Computed values

Stillinger-Weber (force field) run on Cd4ZnS3Te2 (R3m) finished: volume = 26.8 Å³/atom
MACE-MPA-0 (machine-learned potential) run on tetragonal Li2SrSnSe4 (I-42m, No. 121) finished: volume = 26.0 Å³/atom
PET-MAD-S 1.6 (machine-learned potential) run on tetragonal BaMgAlSn2 (I-4m2, No. 119) finished: volume = 28.3 Å³/atom
DFT (r2SCAN) run on trigonal SrFe2F6 (P-31m, No. 162) finished: volume = 14.5 Å³/atom
hybrid DFT (HSE06) run on La2Y2PSbBi2 (P2/m), -2.4% biaxial strain in the (100) plane finished: volume = 30.4 Å³/atom
DFT (LDA) run on LaCuAl2Ga (I4mm), +3% biaxial strain in the (001) plane finished: volume = 19.0 Å³/atom
DFT (r2SCAN) run on cubic ZrRuNiMg (F-43m, No. 216) finished: volume = 15.5 Å³/atom
vdW-DF3-opt1 run on hexagonal Ti3Cu4Sn2 (P-62m, No. 189) finished: volume = 15.6 Å³/atom
r2SCAN+D3(BJ) run on trigonal Sn3SeS5 (P3m1, No. 156), (0001) plane strained biaxially by +0.75% finished: volume = 23.7 Å³/atom
PET-MAD-S 1.6 (machine-learned potential) run on tetragonal W5MoSi2 (P-4m2, No. 115) finished: volume = 14.8 Å³/atom
CHGNet 0.3.0 (machine-learned potential) run on rhombohedral AgTaO3 (R-3c, No. 167) finished: volume = 12.5 Å³/atom [measured: AgTaO3 (R3c): volume 12.10 Å³/atom (diffraction)]
PET-OMat-S (machine-learned potential) run on trigonal TaNb3C2P2 (P3m1, No. 156) finished: volume = 13.8 Å³/atom
SevenNet-0 (machine-learned potential) run on TiGaSi (Cmcm) finished: volume = 15.2 Å³/atom
WC run on CaYNO (P4/mmm) finished: volume = 14.0 Å³/atom
r2SCAN+SOC run on TiV2WN4 (P3m1) finished: volume = 9.2 Å³/atom
PET-MAD-S 1.6 (machine-learned potential) run on trigonal CuZrSe2 (P-3m1, No. 164) finished: volume = 19.2 Å³/atom